Computed values

We ran GGA-PBEsol on BaSrZrTiO6 (P4_2/m) and found that its theoretical largest energy gap near the Fermi level is 2.478 eV and its theoretical HOMO-LUMO gap is 2.478 eV.
We ran PBE+D3(BJ) on WMoS4 (R3m) and found that its theoretical largest energy gap near the Fermi level is 0.822 eV and its theoretical HOMO-LUMO gap is 0.822 eV. In experiments on Mo0.5W0.5S2 (R3m), the band gap is 2.2 eV (nanostructure, 1 layer, 295 K, scanning tunnelling spectroscopy).